Computed values

| formula | symmetry | method | atomic volume [Å³ per atom] | measured |
|---|---|---|---|---|
| Np2Ru3Si | R-3m | r2SCAN | 17 | - |
| HfTiC2 | R-3m | r2SCAN | 11 | - |
| Sc$_{6}$N$_{5}$ | C2/m | r2SCAN | 13 | - |
| La2Ti2SiO9 | C2/m | r2SCAN | 12 | volume = 12.42 Å³/atom (diffraction) |